orthorhombic sodium borofluoride by r2SCAN, quasi-harmonic to first order -> r2SCAN-calculated average linear thermal expansivity at T = 300 K 48.9 ppm/K, average Grüneisen parameter at 300 K (r2SCAN) 1.54 [experiment: linear thermal expansion coefficient = 84.3 10⁻⁶/K (293 to 513 K, synchrotron powder XRD)]